Simulation summary

rev-vdW-DF2 predicts that orthorhombic arsenic monosulfide (AsS) (Cmc21) (at 4.5 gigapascals) (remark: doubtful: it relaxed to a cell whose proportions differ from the given one's by over 8%) has a mean atomic volume of 19.0 Å3/atom. Experimentally, AsS (P21/c) at ambient pressure has a volume of 25.03 Å³/atom (293 K, diffraction).
MACE-MPA-0 (machine-learned potential) predicts that trigonal ZrTaCSn (P3m1) (ordered, space group P3m1, 33% unlike pairs) has a B0 of 162 GPa.